Calculated properties

We ran Boltzmann equation in PET-MAD, on a structure that the potential relaxed and DFT didn't on Tl₂Pb₂In₁₀SnTe₁₉ (C2, no. 5) (temperature: 300) and found that its mean lattice thermal conductivity at 300 K by the Boltzmann equation in a learned potential is 0.24 W/(m K), its lattice thermal conductivity in its best direction at 300 K by the Boltzmann equation in a learned potential is 0.27 W/(m K), its lattice thermal conductivity in its worst direction at 300 K by the Boltzmann equation in a learned potential is 0.22 W/(m K), its ratio of the best direction's lattice thermal conductivity to the worst's at 300 K by the Boltzmann equation in a learned potential is 1.22, its mean lattice thermal conductivity with one isotope of each element at 300 K by the Boltzmann equation in a learned potential is 0.25 W/(m K) and its mean width of the phonons, as a share of their frequency, at 300 K by the Boltzmann equation in a learned potential is 2.80 %.
When NdGdO₃ (Pna2₁, no. 33) is calculated with derived from displacements and Berry phases for the dielectric response (r²SCAN), the mean frequency of the polar vibrations is 152 cm⁻¹.
We ran r2SCAN meta-GGA on Os₂TiAl (P6₃/mmc, no. 194) and found that its volume is 15.6 Å³/atom.
When the 2H ε-gallium selenide(10-17) surface is calculated with r²SCAN+rVV10 (remark: perhaps lowered by a distortion), the surface energy is 0.72 J/m2.
When Li₄CuHgGe₂ (P-4m2, no. 115) is calculated with r²SCAN+rVV10, the width of the hyperbolic range of photon energy is 0.00 eV, the chroma C* is 12, the lightness L* is 63, the redness a* is -1, the yellowness b* is -12 and the least plasma energy over polarisations is 5.30 eV.
When L12 ScGa3 (Pm-3m) is calculated with phonons alone in r²SCAN, at 300 K, the mean free path of electrons at 300 K in r2SCAN is 8.2 nm.
When Tb5O4F7 (Aem2) is calculated with HSE06 hybrid DFT (remark: 4f levels left out), the calculated band gap is 6.29 eV.
When TlCu₃In₆SiTe₁₃ (P1, no. 1) (temperature: 300) is calculated with Boltzmann equation in r²SCAN, the mean lattice thermal conductivity at 300 K by the Boltzmann equation in r2SCAN is 0.27 W/(m K), the lattice thermal conductivity in its worst direction at 300 K by the Boltzmann equation in r2SCAN is 0.24 W/(m K), the ratio of the best direction's lattice thermal conductivity to the worst's at 300 K by the Boltzmann equation in r2SCAN is 1.23, the mean width of the phonons, as a share of their frequency, at 300 K by the Boltzmann equation in r2SCAN is 4.98 % and the share of the lattice thermal conductivity that is tunnelling between modes at 300 K by the Boltzmann equation in r2SCAN is 45.62 %.
We ran HSE06 hybrid DFT on CdSnSe₃ (C222₁, no. 20) and found that its calculated band gap is 1.88 eV.
When PdPtTeSe (P4₂2₁2, no. 94) is calculated with HSE06 hybrid DFT, the calculated least direct gap is 0.71 eV, the density is 9.51 g/cm³ and the energy above competing phases is 62 meV/atom.
When YAgO₂ (I4₁/amd, no. 141) is calculated with r2SCAN meta-GGA, the volume is 14.3 Å³/atom.
We ran r²SCAN+rVV10 on beryllium silicon nitride (P-42c, no. 112) and found that its energy of formation is -1.45 eV/atom.
When 1T-palladium ditelluride is calculated with optB86b-vdW, the density is 8.12 g/cm³, the energy above competing phases is -47 meV/atom and the states at Fermi level is 0.50 per eV per atom. In experiments on PdTe2 (P-3m1), the density is 8.33 g/cm³ (Cd(OH)2 (C6) type, single crystal, pycnometry).
When TiNbTe₃ (Cm, no. 8) is calculated with r²SCAN+rVV10, the density is 6.81 g/cm³, the energy above competing phases is 69 meV/atom, the cohesive energy is 4.49 eV/atom and the states at Fermi level is 0.26 per eV per atom.
We ran HSEsol on cadmium silicon arsenide (Pna2₁, no. 33) and found that its calculated band gap is 1.66 eV. Experiment gives CdSiAs2 (I-42d) a band gap of 1.6 eV.
When WSi₄As₂P₄ (P-6m2, no. 187) is calculated with HSE06 hybrid DFT, the calculated least direct gap is 0.95 eV.
When PbTi₂SnO₆ (R3m, no. 160) is calculated with Meep, on r²SCAN with the gap of HSE06, the efficiency of a flat lens's zone at 633 nm is 66 %.
We ran r²SCAN+rVV10 on rock-salt lanthanum phosphide and found that its calculated band gap is 0.00 eV.
When Be8Al2SiO11(BO3)F (R3m) is calculated with r2SCAN meta-GGA, the density is 3.06 g/cm³ and the cohesive energy is 6.18 eV/atom.
When MnPtO4 (P2/m) is calculated with r2SCAN meta-GGA, the energy of formation is -1.30 eV/atom.
We ran r²SCAN+rVV10 on AgCuAl₂Te₄ (I-4, no. 82) and found that its lattice thermal conductivity along a at 300 K by the Boltzmann equation in r2SCAN is 4.18 W/(m K), its lattice thermal conductivity along b at 300 K by the Boltzmann equation in r2SCAN is 4.18 W/(m K), its lattice thermal conductivity along c at 300 K by the Boltzmann equation in r2SCAN is 3.40 W/(m K), its free path beyond which half of the heat is carried at 300 K by the Boltzmann equation in r2SCAN is 132.9 nm, its mean lattice thermal conductivity with one isotope of each element at 300 K by the Boltzmann equation in r2SCAN is 3.96 W/(m K) and its share of the heat-carrying phonons' scattering that is by four-phonon collisions at 300 K by the Boltzmann equation in r2SCAN is 20.0 %.
When the Pd₅Ag₃Au₄(100) surface (P-4m2, no. 115) is calculated with r2SCAN meta-GGA, the surface energy is 1.41 J/m2.
When In₂(PCl₃)(PF₆)₂ (R3, no. 146) is calculated with r²SCAN+rVV10, the net moment is 0.00 μB/atom.
When CsRb₂BaBi₄O₁₂ (P4/mmm, no. 123) is calculated with r²SCAN+rVV10, the net moment is 0.00 μB/atom.
We ran r2SCAN meta-GGA on La2BiTh2SbO2NH (Pmm2) and found that its volume is 21.6 Å³/atom.
We ran r²SCAN+rVV10 on SeO2 (P42/mbc) and found that its bulk modulus is 32 GPa.
We ran r²SCAN, Reuss's bound at 300 K on Ca₂AlO₄ (I4/mmm, no. 139) and found that its Reuss bulk modulus at 300 K by r2SCAN is 133.7 GPa.
We ran r²SCAN+DMFT at 600 K with a fixed double counting on Mn₅Fe₂H₁₃ (R3, no. 146) (double counting: fixed, bands: r2scan, kelvin: 600) and found that its resistivity's change with a tenth of the assumed scattering rate is 0.00 %, its paramagnet's power factor at 600 K by DMFT is 14.1 μW/(cm K²) and its paramagnet's electronic thermal conductivity at 600 K by DMFT is 1.3 W/(m K).
We ran r2SCAN meta-GGA on Mo₅Si₂As (I4/mcm, no. 140) and found that its volume is 14.6 Å³/atom.
When LiHfRhSn (F-43m, no. 216) is calculated with r²SCAN+rVV10 with the gap of HSE06, with independent particles, the highest principal refractive index at 1550 nm is 3.99.
When Ba₂Ni₂Ag (P-3m1, no. 164) is calculated with r2SCAN meta-GGA, the density is 5.32 g/cm³, the energy above competing phases is 124 meV/atom and the cohesive energy is 3.24 eV/atom.
We ran strained cells' stresses (r²SCAN) on Mo4SiO8 (F-43m) (temperature: 900, bands: hse06, carriers: electrons, doping: 19) and found that its longitudinal modulus, as AMSET was given it is 288 GPa.